Q: What does r²SCAN give for LuAu3Al7 (space group R-3c) (-1% uniaxial strain along [11-20])?
A: The V/N is 17.5 Å^3/atom.
Measurements on unstrained LuAu3Al7 (R-3c) find a volume of 17.52 Å³/atom (diffraction).

Q: What does MACE-MPA-0 (machine-learned potential) give for TaWRu₂ (space group Pmmm)?
A: The V/N is 15.6 Å^3/atom.

Q: What does PBEsol give for TaSbO₅ (space group Pmmm)?
A: The V/N is 13.7 Å^3/atom.

Task: estimate the PBE result for SrAl₂TiO₆ (space group Imm2) (remark: doubtful).
Answer: effective mass of electrons 2.84 m₀